DFT results

| compound | space group | case | experimental value | theory | V/N [Å³ per atom] |
|---|---|---|---|---|---|
| cubic Sr2Si | Fm-3m | -0.8% biaxial strain in the (001) plane | unstrained Sr2Si (Pnma): volume = 33.35 Å³/atom (diffraction) | CHGNet 0.3.0 (machine-learned potential) | 36.3 |